Calculated properties

Mg2S4SeZn3(100) surface (Imm2, orthorhombic), 7.8 Å slab | HISS | ionization energy: 7.01 eV
Ga2SeSi(110) surface (I-42d, tetragonal), 6.0 Å slab | HISS | ionization energy: 5.61 eV
zirconium(IV) selenide (R-3m, rhombohedral), sheet, layer count 4 | vdW-DF-cx | ionization energy: 5.65 eV; vs lab value: ZrSe2 (P-3m1): ionisation energy = 6.12 eV (single crystal, (001) face, photoemission)
LiSn3BiTe5 (R3m), (11-20) surface, 4.4 Å film | HSEsol | ionization energy: 5.10 eV
CuMgP(110) surface (F-43m, cubic), 8.2 Å slab | optB88-vdW | ionization energy: 3.69 eV
dilead trioxide(001) surface (P21/c, monoclinic), 10.8 Å slab | hybrid DFT (HSE06) | ionization energy: 6.44 eV
BiSbSc2Te6 (Pm, monoclinic), sheet, layer count 2 | HSE06+D3 (remark: doubtful) | ionization energy: 3.65 eV
calcium tin oxide(11-20) surface (R-3, rhombohedral), 5.5 Å slab | DFT (r2SCAN) | ionization energy: 6.27 eV; vs lab value: CaSnO3 (Pnma): ionisation energy = 8.305 eV (film, 12 nm, in situ UPS)
lead monoxide(010) surface (P212121, orthorhombic), 8.2 Å slab | r²SCAN+rVV10 | ionization energy: 4.64 eV
MoNbS3Se (Cm, monoclinic), sheet, layer count 1 | TM | ionization energy: 5.83 eV
Ga2In6Se7Te (Cm, monoclinic), sheet, layer count 1 | rVV10 (remark: doubtful) | ionization energy: 5.89 eV
Cl4CuLi3(11-20) surface (R3m, rhombohedral), 3.8 Å slab | DFT (r2SCAN) | ionization energy: 6.06 eV
Ag2BeS4Sn(100) surface (I-4, tetragonal), 14.1 Å slab | DFT (LDA) | ionization energy: 5.52 eV
Hf2S10SnZr2 (C2/m, monoclinic), sheet, layer count 1 | DFT (r2SCAN) | ionization energy: 6.83 eV
Te2Se, neutral Te vacancy (6-fold site) in a sheet, 48-atom cell | hybrid DFT (HSE06) (remark: doubtful: the cells may differ in a second way, such as a distortion that only some of them made, so their differences needn't come from the stated change) | ionization energy: 5.96 eV
Mg2SeTe (I-42d), (110) surface, 8.8 Å film | optB86b-vdW | ionization energy: 6.01 eV
CLiNS(010) surface (Pnma, orthorhombic), 7.3 Å slab | r²SCAN+D3(BJ)-ATM (remark: doubtful: the cells may differ in a second way, such as a distortion that only some of them made, so their differences needn't come from the stated change) | ionization energy: 6.62 eV
lithium chloride(110) surface (F-43m, cubic), 11.5 Å slab | DFT-PBEsol | ionization energy: 7.57 eV
Pb5STe4(100) surface (C2/m, monoclinic), 12.9 Å slab | DFT (r2SCAN) | ionization energy: 5.14 eV
CdO4U(010) surface (Cmmm, orthorhombic), 14.1 Å slab | DFT (r2SCAN) | ionization energy: 7.07 eV
AgBaBi(100) surface (P4/nmm, tetragonal), 10.0 Å slab | DFT (LDA) | ionization energy: 2.98 eV
AuS2ScSeSn(010) surface (Cmcm, orthorhombic), 7.0 Å slab | DFT (r2SCAN) | ionization energy: 5.53 eV
AcAsOZn(100) surface (P4/nmm, tetragonal), 4.1 Å slab | DFT (r2SCAN) | ionization energy: 4.29 eV
In3AsS3 (Cm), (010) surface, 10.1 Å film | DFT (LDA) | ionization energy: 5.78 eV